First-principles data

orthorhombic Pb2AsTaO6 (space group Amm2), at the lattice parameters of Pb2SbTaO6 by HSE06@PBE → theoretical VBM–CBM gap 2.00 eV
W3MoO12 (space group Cm), at 7.5 GPa by HSE06@PBE (remark: doubtful: the cells may differ in a second way, such as a distortion that only some of them made, so their differences needn't come from the stated change) → theoretical VBM–CBM gap 2.86 eV
hexagonal gallium(III) nitride (GaN) (space group P-6m2) by B3LYP → theoretical VBM–CBM gap 2.90 eV [experimental value: GaN (P63mc): band gap 3.36 eV (bulk)]
orthorhombic ordered Sb2Se1.5S1.5 (space group Pmn2_1), biaxial ε∥ = -1.6%, (010) plane by r2SCAN+D4 (remark: doubtful: the k-points may have missed a band edge, or a crossing of bands) → theoretical VBM–CBM gap 1.07 eV [experimental value: Sb2Se1.5S1.5 (alloy, Pnma): band gap 1.33 eV (nanostructure, optical absorption)]
trigonal ordered GaTe0.25Se0.75 (space group P3m1), external pressure of 4 GPa by HSE06@PBE → theoretical VBM–CBM gap 0.87 eV
monoclinic ScGa2Y3N6 (space group Cm) by LDA → theoretical VBM–CBM gap 1.78 eV
rhombohedral iron platinum (FePt) (space group R-3m), spins antiparallel between neighbouring (10-11) planes by PBE → theoretical VBM–CBM gap 0.00 eV [experimental value: FePt (P4/mmm): band gap 0 eV (metallic, no gap)]
Cd4Se3Te (space group P3m1) by LDA → theoretical VBM–CBM gap 0.00 eV
wurtzite InP (space group P63mc), +4.5% uniaxial strain along [0001] by PBE0 → theoretical VBM–CBM gap 1.56 eV [experimental value: InP (P63mc): band gap 1.42 eV (nanostructure, 300 K, photoluminescence)]
rhombohedral ZrTaC2 (space group R-3m) by vdW-DF-cx → theoretical VBM–CBM gap 0.00 eV
tetragonal barium ditelluride (BaTe2) (space group I4/mcm), biaxial ε∥ = +1%, (001) plane by GW (G₀W₀@PBE) → theoretical VBM–CBM gap 1.05 eV
hexagonal CoNi (space group P6_3/mmc) by BLYP → theoretical VBM–CBM gap 0.00 eV
L21 Co2VSi by PBE → theoretical VBM–CBM gap 0.00 eV
sphalerite (zinc(II) sulfide), biaxial ε∥ = +1%, (111) plane by GW (G₀W₀@PBE) → theoretical VBM–CBM gap 3.25 eV [experimental value: unstrained ZnS (zincblende, F-43m): band gap 3.7 eV (300 K)]
SnSi6C7 (space group R3m), at 8 GPa by PBE → theoretical VBM–CBM gap 0.59 eV
Al2O3 (space group R3m), +1.5% biaxial strain in the (0001) plane by GW (G₀W₀@PBE) → theoretical VBM–CBM gap 6.35 eV [experimental value: unstrained Al2O3 (phase not stated): band gap 8.8 eV (direct)]